First-principles data

[r2SCAN+U shifted to the HSE06 gap] Ga₂NiGeO₆ [C2/c]: refractive index at 589 nm (at 11° from a) = 1.92, refractive index at 589 nm (along b) = 1.94, refractive index at 589 nm (at 19° from c) = 1.95
[r2SCAN+U shifted to the HSE06 gap] FeLiP₃O₉ [P2₁2₁2₁]: refractive index at 589 nm (along a) = 1.65, refractive index at 589 nm (along b) = 1.65, refractive index at 589 nm (along c) = 1.66
[r2SCAN+rVV10 shifted to the HSE06 gap] Sr₆AsN₂Cl₃ [C2/m]: refractive index at 589 nm (perpendicular to the ab plane) = 2.28, refractive index at 589 nm (along b) = 2.35, refractive index at 589 nm (along a) = 2.35
[r2SCAN shifted to the HSE06 gap] IrLiNaF₆ [P3̄1c]: refractive index at 589 nm (across c) = 1.65, refractive index at 589 nm (along c) = 1.61
[r2SCAN shifted to the HSE06 gap+SOC] BiGaTeO6 [P312]: refractive index at 589 nm (across c) = 2.23, refractive index at 589 nm (along c) = 2.26
[r2SCAN+rVV10 shifted to the HSE06 gap] solid ethanol (C₂H₆O) [Pc]: refractive index at 589 nm (at 25° from a) = 1.51, refractive index at 589 nm (along b) = 1.52, refractive index at 589 nm (at 11° from c) = 1.52
[r2SCAN+U+rVV10 shifted to the HSE06 gap] SnMn₃Cl₈ [R3̄m]: refractive index at 589 nm (across c) = 2.00, refractive index at 589 nm (along c) = 1.91
[r2SCAN shifted to the HSE06 gap] Ruddlesden–Popper Ti₃Sr₄O₁₀: refractive index at 589 nm (across c) = 2.21, refractive index at 589 nm (along c) = 2.24
[r2SCAN+rVV10 shifted to the HSE06 gap] AgMnInTe3 [Cm]: refractive index at 589 nm (along b) = 2.95, refractive index at 589 nm (at 23° from a) = 3.52, refractive index at 589 nm (at 48° from c) = 3.56
[r2SCAN+rVV10 shifted to the HSE06 gap] C₁₀H₁₃NO₄ [P1̄]: refractive index at 589 nm (at 46° from b) = 1.54, refractive index at 589 nm (at 35° from c) = 1.66, refractive index at 589 nm (at 40° from a) = 1.88
[r2SCAN+rVV10 shifted to the HSE06 gap] ZnTlBr₃ [P1]: refractive index at 589 nm (at 41° from b) = 2.04, refractive index at 589 nm (at 30° from c) = 2.08, refractive index at 589 nm (at 38° from a) = 2.11
[r2SCAN shifted to the HSE06 gap] IrTiInO₆ [P4₂nm]: refractive index at 589 nm (across c) = 3.76, refractive index at 589 nm (along c) = 2.94
[r2SCAN+rVV10 shifted to the HSE06 gap] C₅H₈S₂ [P2₁/c]: refractive index at 589 nm (at 21° from a) = 1.78, refractive index at 589 nm (along b) = 1.85, refractive index at 589 nm (at 39° from c) = 1.86
[r2SCAN+rVV10 shifted to the HSE06 gap] Au₃K₂CsP₂ [R3̄m]: refractive index at 589 nm (across c) = 4.01, refractive index at 589 nm (along c) = 3.05
[r2SCAN+rVV10 shifted to the HSE06 gap] C8H8Cl2CoN4 [I4122]: refractive index at 589 nm (across c) = 1.76, refractive index at 589 nm (along c) = 1.78
[r2SCAN+U+rVV10 shifted to the HSE06 gap] CoSrKBr₅ [C2/c]: refractive index at 589 nm (nearly perpendicular to the bc plane) = 1.72, refractive index at 589 nm (along b) = 1.73, refractive index at 589 nm (at 4° from c) = 1.73
[r2SCAN+rVV10 shifted to the HSE06 gap] C₁₁H₁₆ClN₃O₆S₂ [P1̄]: refractive index at 589 nm (at 37° from c) = 1.59, refractive index at 589 nm (at 25° from a) = 1.78, refractive index at 589 nm (nearly perpendicular to the ac plane) = 1.89
[r2SCAN shifted to the HSE06 gap] TiNaF₅ [C2/c]: refractive index at 589 nm (along c) = 1.43, refractive index at 589 nm (along b) = 1.53, refractive index at 589 nm (perpendicular to the bc plane) = 1.55
[r2SCAN+rVV10 shifted to the HSE06 gap] Sr2AlGeP [P21/m]: refractive index at 589 nm (along b) = 3.23, refractive index at 589 nm (nearly perpendicular to the ab plane) = 3.40, refractive index at 589 nm (at 7° from a) = 3.85
[r2SCAN shifted to the HSE06 gap] TaSr₅N₅ [Pbcm]: refractive index at 589 nm (along a) = 2.44, refractive index at 589 nm (along b) = 2.52, refractive index at 589 nm (along c) = 2.48
[r2SCAN shifted to the HSE06 gap+SOC] PaYGe₂O₈ [I4̄m2]: refractive index at 589 nm (across c) = 1.93, refractive index at 589 nm (along c) = 2.01
[r2SCAN+rVV10 shifted to the HSE06 gap] RaHgBr4 [I41/amd]: refractive index at 589 nm (across c) = 1.86, refractive index at 589 nm (along c) = 1.98
[r2SCAN shifted to the HSE06 gap] Ca₂BN₂Cl [R3̄m]: refractive index at 589 nm (across c) = 1.83, refractive index at 589 nm (along c) = 1.99
[r2SCAN shifted to the HSE06 gap] ordered PbZr₀.₆Ti₀.₄O₃ [Cmm2]: refractive index at 589 nm (along a) = 2.40, refractive index at 589 nm (along b) = 2.40, refractive index at 589 nm (along c) = 2.39; vs experiment: PbZr0.6Ti0.4O3 (alloy, R3m): refractive index = 2.45 (film, at 800 nm, ellipsometry)